{"formula": "Mo4CoRh", "sg": "F-43m, cubic", "xc": "PBEsol", "volume [Å³ per atom]": 15}
{"formula": "C10H10O4Te2", "sg": "P-1", "case": "at 1 GPa", "xc": "MACE-MPA-0+D3(BJ) (machine-learned potential)", "volume [Å³ per atom]": 11}
{"formula": "8H-SiC", "expt.": "volume = 10.34 Å³/atom (8-layer polytype, diffraction)", "xc": "PET-OMAD-S+D3(BJ) (machine-learned potential)", "volume [Å³ per atom]": 10}
{"formula": "Ga10N8AsP", "sg": "C222, orthorhombic", "xc": "PET-MAD-S 1.6 (machine-learned potential)", "volume [Å³ per atom]": 13}
{"formula": "MgGeSi2N4", "sg": "I-4, tetragonal", "xc": "PBEsol", "volume [Å³ per atom]": 11}
{"formula": "YPd4Cu2In", "sg": "R-3m, rhombohedral", "xc": "r²SCAN", "volume [Å³ per atom]": 16}
{"formula": "Ca2VO4", "sg": "I-42d, tetragonal", "case": "ferromagnetic", "xc": "r²SCAN", "volume [Å³ per atom]": 15}
{"formula": "KSrP", "sg": "P4/nmm, tetragonal", "xc": "HSE06", "volume [Å³ per atom]": 36}
{"formula": "CaAuBi", "sg": "P63/mmc", "case": "at 4 GPa", "expt.": "CaAuBi (F-43m) at ambient pressure: volume = 26.80 Å³/atom (diffraction)", "xc": "BEEF-vdW", "volume [Å³ per atom]": 26}
{"formula": "CuSiS2Se", "sg": "C2/m, monoclinic", "case": "(001)-plane biaxial strain: +3.6%", "xc": "rev-vdW-DF2", "volume [Å³ per atom]": 21}
{"formula": "ScTiP2", "sg": "R-3m", "xc": "LDA", "volume [Å³ per atom]": 16}
{"formula": "Ba6Tc2N6O", "sg": "R-3, rhombohedral", "xc": "HSE06", "volume [Å³ per atom]": 22}
{"formula": "SrCa3Ir2Ag2N2", "sg": "Fmmm, orthorhombic", "xc": "PBEsol", "volume [Å³ per atom]": 19}
{"formula": "NbMoS4", "sg": "R3m, rhombohedral", "xc": "HSE06+D3(BJ)", "volume [Å³ per atom]": 17}
{"formula": "Sn2BAs", "sg": "Cmcm", "xc": "PBEsol", "volume [Å³ per atom]": 20}
{"formula": "HfFeAl5", "sg": "P4/mmm, tetragonal", "case": "(110)-plane biaxial strain: -1.2%", "xc": "rMS-RPBEl", "volume [Å³ per atom]": 16}
{"formula": "LuCuO2", "sg": "R-3m", "case": "-1.6% uniaxial strain along [1-100]", "xc": "MACE-MPA-0 (machine-learned potential)", "volume [Å³ per atom]": 15}
{"formula": "Fe4Co2PdNi3", "sg": "Amm2, orthorhombic", "xc": "PET-OMat-S (machine-learned potential)", "volume [Å³ per atom]": 12}
{"formula": "LiAg4", "sg": "Immm, orthorhombic", "xc": "r²SCAN", "volume [Å³ per atom]": 17}
{"formula": "SrAu2SiS4", "sg": "I222", "xc": "HSE06", "volume [Å³ per atom]": 24}
{"formula": "YNi4B", "sg": "P6/mmm, hexagonal", "case": "pressure: 5 GPa", "xc": "SevenNet-0 (machine-learned potential)", "volume [Å³ per atom]": 12}
{"formula": "TaAs", "sg": "Cmcm, orthorhombic", "xc": "SevenNet-0 (machine-learned potential)", "volume [Å³ per atom]": 17}
{"formula": "black orthorhombic CsPbI3", "case": "(001)-plane biaxial strain: -0.75%", "expt.": "unstrained CsPbI3 (Pnma): volume = 44.39 Å³/atom (293 K, diffraction)", "xc": "PBEsol", "volume [Å³ per atom]": 43}
{"formula": "RhC6N6H3", "sg": "P-31m", "case": "+1.2% biaxial strain in the (0001) plane", "xc": "HSE06", "volume [Å³ per atom]": 14}
{"formula": "C7H7NO3Te", "sg": "P-1, triclinic", "xc": "HSE06+D3", "volume [Å³ per atom]": 11}
{"formula": "Co3Pt", "sg": "P-6m2, hexagonal", "xc": "LDA", "volume [Å³ per atom]": 12}
{"formula": "CdZn5S6", "sg": "R3, rhombohedral", "case": "+4.5% [11-20] uniaxial strain", "xc": "r²SCAN", "volume [Å³ per atom]": 21}
{"formula": "Si2SO3", "sg": "C2, monoclinic", "case": "C2-ordered, unlike-pair fraction 38%", "xc": "HSE06", "volume [Å³ per atom]": 16}
{"formula": "MoP2", "sg": "C2/m, monoclinic", "case": "+2.4% [001] uniaxial strain", "xc": "PBEsol", "volume [Å³ per atom]": 14}
{"formula": "HfNi6Ge6", "sg": "P6/mmm", "xc": "HSE06", "volume [Å³ per atom]": 13}
{"formula": "Ag6ZnGa", "sg": "P4/mmm, tetragonal", "xc": "PBEsol+D3(BJ)", "volume [Å³ per atom]": 15}
{"formula": "Mn3Si", "sg": "Pm-3n", "expt.": "Mn3Si (Fm-3m): volume = 11.71 Å³/atom (diffraction)", "xc": "HSE06", "remark": "doubtful", "volume [Å³ per atom]": 15}